With GGA-PBEsol, we obtain for hexagonal WMoRu$_{6}$ in P$\bar{6}$m2 (-1% biaxial strain in the (0001) plane) an atomic volume of 13.6 Å³/atom.

Calculations on rhombohedral CuCrAsI in R3m with PET-OMat-S (machine-learned potential) yield an atomic volume of 22.7 Å³/atom.

With SevenNet-0 (machine-learned potential), we obtain for monoclinic Hf$_{2}$ZrTiSi$_{4}$ in Pm an atomic volume of 16.8 Å³/atom.

With GGA-PBE, we obtain for monoclinic InAl$_{5}$ in C2/m (+1.5% uniaxial strain along [001]) an atomic volume of 18.4 Å³/atom.

Calculations on Cd6SSe2Te3 in C2 with GGA-PBE yield an atomic volume of 26.3 Å³/atom.

With GGA-PBEsol, we obtain for orthorhombic Ba$_{2}$MnVO$_{6}$ in Pmm2 (-3% biaxial strain in the (001) plane) an atomic volume of 11.7 Å³/atom.

With rigid-ion Morse (force field), we obtain for cubic SrZrO$_{3}$ (at 7.5 GPa) an atomic volume of 13.9 Å³/atom. Experiment gives SrZrO3 (Pnma) at ambient pressure a volume of 13.79 Å³/atom (diffraction).

With GGA-PBE, we obtain for PbTaCSn in P3m1 an atomic volume of 22.1 Å³/atom.

Calculations on orthorhombic SiC in Imm2 with GFN1-xTB (tight binding) yield an atomic volume of 12.9 Å³/atom. As measured, SiC (R3m) has a volume of 10.35 Å³/atom (diffraction).

Calculations on rhombohedral Zn$_{2}$SnSiO$_{6}$ in R3 (+1.2% biaxial strain in the (0001) plane) with rigid-ion Morse (force field) yield an atomic volume of 10.3 Å³/atom.

With SevenNet-0 (machine-learned potential), we obtain for CoNiSi2 in Pmc21 an atomic volume of 12.0 Å³/atom.

With PET-OMAD-S (machine-learned potential), we obtain for half-Heusler MgAuSn in F$\bar{4}$3m an atomic volume of 22.0 Å³/atom. When it is measured, the volume is 21.95 Å³/atom (diffraction).

With GGA-PBEsol, we obtain for rhombohedral KYS$_{2}$ in R$\bar{3}$m an atomic volume of 25.1 Å³/atom. Experimentally, it has a volume of 25.54 Å³/atom (293 K, diffraction).

Calculations on alpha-AgGaO$_{2}$ with r2SCAN+D4 yield an atomic volume of 11.9 Å³/atom. Experiment gives AgGaO2 (Pna21) a volume of 13.59 Å³/atom (293 K, diffraction).

With GGA-PBEsol, we obtain for Pb2SnGe in P-4m2 (-1% uniaxial strain along [110]) an atomic volume of 34.7 Å³/atom.

With GGA-PBE, we obtain for PtCo4Al7 in Pmmm an atomic volume of 15.1 Å³/atom.

With GGA-PBE, we obtain for cubic Cs$_{2}$NaMnF$_{6}$ in Fm$\bar{3}$m an atomic volume of 17.4 Å³/atom.

Calculations on BaPbRu2O6 in Imm2 with GGA-PBE yield an atomic volume of 13.0 Å³/atom.

Calculations on orthorhombic PdAuSn$_{8}$ in C222 (+3% uniaxial strain along [010]) with DFT-LDA yield an atomic volume of 23.8 Å³/atom.

With PET-OMat-S (machine-learned potential), we obtain for orthorhombic Li$_{2}$Sr$_{2}$CTe in Pmn2$_{1}$ (+1.6% uniaxial strain along [100]) an atomic volume of 23.6 Å³/atom.

With GGA-PBE, we obtain for tetragonal W$_{2}$MoO$_{9}$ in P4/mmm an atomic volume of 14.0 Å³/atom.

With rev-vdW-DF2, we obtain for NiAl2 in P-3m1 (-1.6% uniaxial strain along [0001]) an atomic volume of 13.7 Å³/atom.

Calculations on rhombohedral CrSnO$_{3}$ in R3 with GGA-PBEsol (remark: not the ground state) yield an atomic volume of 11.0 Å³/atom.

Calculations on Mn3Ru3Sn2 in P4mm with PET-OMat-S (machine-learned potential) yield an atomic volume of 15.2 Å³/atom.